With optPBE-vdW, we obtain for CuAlSTe (I2₁2₁2₁) a V/N of 23.5 A^3/atom. Calculations on Ti2Sn3C5 (P3m1) with PBEsol yield a V/N of 14.5 A^3/atom. With MACE-MPA-0 (machine-learned potential), we obtain for CuSnAs2 (I-42d) a V/N of 24.8 A^3/atom. With GFN1-xTB (tight binding), we obtain for ordered Sn₀.₂₅Ge₀.₆₂₅Si₀.₁₂₅ (R3m) a V/N of 26.0 A^3/atom. With SevenNet-0 (machine-learned potential), we obtain for Cd₂ZnSe₃ (Cc) a V/N of 27.7 A^3/atom. With r2SCAN+rVV10, we obtain for AgAlSnTe₄ (I-4) a V/N of 33.0 A^3/atom. Experiment gives CdSiO3 (P21/c) a volume of 12.62 Å³/atom (293 K, diffraction). Calculations on CdSiO₃ (R-3) with HSE06 yield a V/N of 10.3 A^3/atom. With rVV10, we obtain for ScSeF (C2/m) (+2.25% biaxial strain in the (001) plane) a V/N of 18.9 A^3/atom. Calculations on PdCoIn₂ (Fm-3m) with MACE-MPA-0 (machine-learned potential) yield a V/N of 16.6 A^3/atom. Calculations on BaLu₂O₄ (Fd-3m) with MS0 yield a V/N of 16.7 A^3/atom. With vdW-DF3-opt1, we obtain for Y₂Ag (I4/mcm) a V/N of 26.4 A^3/atom. Experiment gives Li3TaO4 (C2/c) a volume of 9.43 Å³/atom (293 K, diffraction). With optB86b-vdW, we obtain for Li₃TaO₄ (I-42m) a V/N of 11.5 A^3/atom. With HSE06, we obtain for TaMo₃Au₂ (Amm2) a V/N of 16.3 A^3/atom. With r2SCAN, we obtain for ordered AlP₀.₅As₀.₅ (Pmc2₁) a V/N of 21.6 A^3/atom. Calculations on Cs2MgPbSeS3 (Cm) with PBEsol yield a V/N of 30.1 A^3/atom. Calculations on V2WC2 (R3m) with PET-OMat-S (machine-learned potential) yield a V/N of 10.7 A^3/atom.